Simulation summary

Measurements on Al (Fm-3m) find a volume of 16.60 Å³/atom (diffraction). When hcp aluminum is calculated with EAM (force field), the cell volume per atom is 17.0 Å³/atom.